crystal & space group & case & theory & result \\
\hline
alpha-Sr₃(PO₄)₂ & No. 166 & - & an estimate of Ce³⁺'s light (PBEsol ΔSCF and a learned potential's force constants, scaled to measurement) & estimated Eem (Ce³⁺, 5d→4f) 4.33 eV \\
CsTlO & C2/m & - & DFT (r2SCAN) & volume 29 Å³/atom \\
Mn3Co4Al & I4/mmm & (116) surface & DFT (r2SCAN) & specific surface energy 2.4 J m⁻² \\
tetragonal Pb₃Ti₂O₇ & No. 139 & - & hybrid DFT (HSE06) & calculated bandgap 2.6 eV \\
TiRh3Zn2 & Cmmm & - & DFT (r2SCAN) & ρ_calc 9.88 g/cm3; energy above the convex hull of competing phases -5 meV per atom; cohesive energy Ec 4.73 eV atom⁻¹; DOS(EF) 0.27 per eV per atom \\
monoclinic Cd₃O₂S & No. 9 & - & r²SCAN+rVV10 & total magnetic moment per atom 0.0 μB/atom \\
FeZn & P4/mmm & - & DFT (r2SCAN) & enthalpy of formation 0.0 eV atom⁻¹ \\
tetragonal GdCo₂Si₂ & No. 139 & - & DFT (r2SCAN) & average energy of a set of vacancies 2.45 eV \\